At the PET-OMat-S (machine-learned potential) level, Al3PAs2 (Imm2) (external pressure of 2 GPa) shows a mean lattice thermal conductivity at 300 K of 45.57 W/(m K) and a mean lattice thermal conductivity at 300 K with a single isotope of each element of 45.57 W/(m K).
According to DFT-LDA, Mn6Bi3SeS2 (C2/m) has a density of states within about 0.4 eV of the Fermi level of 0.602 states/eV per atom, a spin polarisation near the Fermi level of -36.80 % and a largest spin moment on one atom of 4.205 μB.
According to DFT (PBEsol), double perovskite Cs2NaYI6 (Fm-3m) has a volume of 44.1 Å³/atom.
At the HSE12s+SOC level, Cs2Al2P2S (C2/m) (+2% biaxial strain in the (001) plane) shows a calculated band gap of 2.54 eV.
At the rev-vdW-DF2 level, W6IrNi (Pm-3) (in the Nb6IrNi lattice) shows a density of states within about 0.2 eV of the Fermi level of 1.327 states/eV per atom.
According to DFT (PBEsol), LaInGaSn (Pmmm) has a volume of 24.6 Å³/atom.
At the AM05 level, Ba2MgCaSe4 (P2/m) shows a formation energy of -1.75 eV/atom.
At the DFT (PBEsol) level, niobium pentoxide (C2/m) (-0.8% uniaxial strain parallel to [100]) shows a volume of 17.6 Å³/atom. In the lab, unstrained Nb2O5 (C2/m) shows a volume of 14.64 Å³/atom (diffraction).